crystal, space group, system, theory, V/N [Å³ per atom], lab value
Sc2Pd2CuAu, Amm2, -, GGA-PBEsol, 16.4, -
rhombohedral Ga2Al5P4Bi3, R3m, -, GGA-PBEsol, 24.8, -
monoclinic Sr2ZnCdO2Te2, Cm, -, r²SCAN, 25.0, -
beta-Sn, I41/amd, -1% biaxial strain in the (110) plane, PBEsol+D3(BJ), 25.5, unstrained Sn (I41/amd): volume 27.05 Å³/atom (diffraction)